{"compound": "BaCaZn2Al2", "space_group": "P-3m1", "method": "LAK", "remark": "doubtful: it includes the strain energy of another functional's geometry", "formation enthalpy [eV per atom]": -0.27}
{"compound": "In5As4Sb", "space_group": "Imm2", "method": "HISS", "volume [Å³ per atom]": 29.1}
{"compound": "GeSi5C5Sn", "space_group": "P3m1", "system": "+1.6% biaxial strain in the (0001) plane", "method": "SCAN", "mean density of states in a window of roughly ±0.4 eV centred on EF [states/eV per atom]": 0.094}
{"compound": "zirconium tin platinum sulfide ZrSnPtS6", "space_group": "P3m1", "method": "r²SCAN+D3(BJ)", "formation enthalpy [eV per atom]": -0.99}
{"compound": "Mg2PtZn3", "space_group": "R-3m", "method": "r2SCAN", "remark": "without LO-TO splitting", "maximum zone-center phonon frequency (no LO-TO splitting) [cm⁻¹]": 295}
{"compound": "Cu3Au-type TiIr3", "system": "+1% biaxial strain in the (111) plane", "method": "HSE06", "remark": "without LO-TO splitting", "maximum zone-center phonon frequency (no LO-TO splitting) [cm⁻¹]": 205}
{"compound": "Cd2HgS2Te", "space_group": "Imm2", "method": "B1WC", "calculated electronic band gap [eV]": 0.87}
{"compound": "Mg2Cd4TeSSe4", "space_group": "C2/m", "system": "-0.75% biaxial strain in the (001) plane", "method": "SevenNet-l3i5 (machine-learned potential)", "volume [Å³ per atom]": 23.1}
{"compound": "B3PAsSb", "space_group": "P3m1", "system": "at 2 GPa", "method": "r2SCAN", "volume [Å³ per atom]": 14.3}
{"compound": "AuO2F6", "space_group": "P-1", "method": "vdW-DF-C09", "maximum atom-resolved spin moment [μ_B]": 0.515}
{"compound": "hafnium tantalum carbide Hf3TaC", "space_group": "Pm-3m", "method": "SevenNet-l3i5 (machine-learned potential)", "formation enthalpy [eV per atom]": -0.21}
{"compound": "Cu2CdSiSeTe3", "space_group": "Cm", "method": "PBEsol", "Voigt–Reuss–Hill shear modulus [GPa]": 23.54, "Young's modulus E in the Hill approximation [GPa]": 62.33, "Voigt-Reuss-Hill Poisson ratio ν_VRH": 0.324, "longitudinal sound speed in the polycrystalline material [km/s]": 3.929, "speed of sound (shear waves, polycrystal) [km/s]": 2.005}
{"compound": "sodium gold titanium sulfide NaAu3TiS4", "space_group": "P-43m", "method": "LAK", "CBM effective mass [m_0]": 0.24}
{"compound": "CsSrH2F", "space_group": "P4/mmm", "method": "r2SCAN", "remark": "without LO-TO splitting", "maximum zone-center phonon frequency (no LO-TO splitting) [cm⁻¹]": 1049}
{"compound": "calcium silver selenide CaAg2Se4", "space_group": "I41/a", "method": "PBEsol", "C33 [GPa]": 94.55, "C44 [GPa]": 9.53, "Voigt-Reuss-Hill Poisson ratio ν_VRH": 0.403, "longitudinal sound speed in the polycrystalline material [km/s]": 3.102, "speed of sound (shear waves, polycrystal) [km/s]": 1.248, "Debye temperature from elastic constants [K]": 146.1}
{"compound": "CsNO3", "space_group": "R32", "method": "SevenNet-0 (machine-learned potential)", "volume [Å³ per atom]": 23.7, "lab value": "CsNO3 (P31): volume 18.00 Å³/atom (diffraction)"}
{"compound": "La2AsTe", "space_group": "R-3m", "system": "+0.5% biaxial strain in the (11-20) plane", "method": "PBEsol", "mean density of states in a window of roughly ±0.2 eV centred on EF [states/eV per atom]": 0.442, "average Fermi velocity [10⁵ m/s]": 5.394, "elastic strain energy [meV/atom]": 0.565, "average in-plane stress (σxx + σyy)/2 (tensile > 0) [GPa]": 0.589}
{"compound": "MgB2C2", "space_group": "Pnnm", "method": "r²SCAN+rVV10", "calculated Eg^dir [eV]": 2.067}
{"compound": "Cs2CaI2Cl2", "space_group": "I4/mmm", "method": "PBEsol", "volume [Å³ per atom]": 44.9}
{"compound": "Ga4AlPAs4", "space_group": "R3m", "method": "PBEsol", "C13 [GPa]": 35.10, "C33 [GPa]": 147.9, "C44 [GPa]": 38.88, "Voigt-Reuss-Hill Poisson ratio ν_VRH": 0.248, "empirically predicted hardness HV [GPa]": 6.643, "longitudinal sound speed in the polycrystalline material [km/s]": 5.247}
{"compound": "cesium rubidium potassium hydride CsRb2KH4", "space_group": "P4/mmm", "method": "MS1", "volume [Å³ per atom]": 28.6}
{"compound": "K2Na2MgZn3P4", "space_group": "Fmm2", "method": "r2SCAN", "volume [Å³ per atom]": 21.6}
{"compound": "beryllium cadmium oxide BeCd2O3", "space_group": "Imm2", "system": "-2.4% biaxial strain in the (001) plane, other dimensions held", "method": "r2SCAN", "min. optical phonon freq. at Γ (imag. as negative) [cm⁻¹]": 54.57}
{"compound": "sodium lithium lutetium sulfide Na2LiLu3S6", "space_group": "C2/m", "method": "PBEsol", "volume [Å³ per atom]": 20.4}